First-principles data

When Cd2Hg2SeTe3 (R-3m) is calculated with DFT (r2SCAN), the volume is 27 Å³ per atom.
When In5AlP5Sb (Pmm2, orthorhombic) (uniaxial strain ε = +1% along [100]) is calculated with DFT (r2SCAN), the volume is 26 Å³ per atom.
We ran r2SCAN+rVV10 on In4Al2N3Sb3 (P3m1, trigonal) and found that its volume is 21 Å³ per atom.
We ran PET-OMat-S (machine-learned potential) on Cu2Mn2TeO6 (C2/m) (remark: not the ground state) and found that its volume is 15 Å³ per atom.
When Sc4Sb2SiP (P-3m1) is calculated with DFT (r2SCAN), the volume is 22 Å³ per atom.
When FeIn4 (Im-3m) is calculated with optB86b-vdW, the volume is 23 Å³ per atom.
When CsAgPdSe2 (Imm2) is calculated with DFT (PBEsol), the volume is 28 Å³ per atom.
We ran DFT (PBEsol) on Au2In2Sb (P-3m1, trigonal) ((0001) biaxial strain, ε = -1%) and found that its volume is 23 Å³ per atom.
When Cs2Te3 (Cmc21) (-2% uniaxial strain along [100]) is calculated with DFT (r2SCAN), the volume is 47 Å³ per atom.
We ran r2SCAN+rVV10 on CsCoS2 (R3m, rhombohedral) and found that its volume is 20 Å³ per atom.
When La4IrRh3Au2 (Cm) (+1.5% uniaxial strain along [100]) is calculated with SevenNet-0 (machine-learned potential), the volume is 24 Å³ per atom.
We ran hybrid DFT (HSE06) on Li2NiPbO4 (P2/m) and found that its volume is 10 Å³ per atom.
When La3Ni2S6 (I4/mmm, tetragonal) is calculated with DFT (PBEsol), the volume is 21 Å³ per atom.
When TaP (tantalum phosphide) (Fm-3m, cubic) is calculated with DFT (PBEsol), the volume is 16 Å³ per atom.
When Tl3Ga5C6 (Pm) is calculated with PET-MAD-S 1.6 (machine-learned potential), the volume is 15 Å³ per atom.
When HgGa4As4S (R3m) (-2.4% biaxial strain in the (10-10) plane) is calculated with DFT (r2SCAN), the volume is 23 Å³ per atom.
We ran PET-MAD-S 1.6 (machine-learned potential) on SiC (silicon carbide) (P3m1, trigonal) and found that its volume is 10 Å³ per atom. As measured, SiC (R3m) has a volume of 10.36 Å³/atom (diffraction).
When SrO6Br2 (C2/c, monoclinic) is calculated with DFT (PBEsol), the volume is 16 Å³ per atom.
When TaPtSi (Pnma, orthorhombic) ((001) biaxial strain, ε = +1.5%) is calculated with r2SCAN+D3(BJ)-ATM+SOC, the volume is 15 Å³ per atom.
When Ga2AlB2As5 (Cm, monoclinic) ((010) biaxial strain, ε = -0.5%) is calculated with MACE-MPA-0 (machine-learned potential), the volume is 19 Å³ per atom.
When A15 V3Ir (Pm-3n, cubic) ((110) biaxial strain, ε = +2.4%) is calculated with DFT (r2SCAN), the volume is 14 Å³ per atom. When unstrained V3Ir (Pm-3n) is measured, the volume is 13.70 Å³/atom (diffraction).
When In2Si2O7 (C2/m) (at 10 GPa) is calculated with DFT (PBEsol), the volume is 11 Å³ per atom. In the lab, In2Si2O7 (C2/m) at ambient pressure shows a volume of 11.89 Å³/atom (300 K, diffraction).
When URh2Ge2 (P4/nmm, tetragonal) is calculated with DFT (PBEsol) (remark: not the ground state), the volume is 17 Å³ per atom.
We ran SevenNet-l3i5 (machine-learned potential) on ZrCo5 (F-43m, cubic) (uniaxial strain ε = -2.4% along [111]) and found that its volume is 13 Å³ per atom.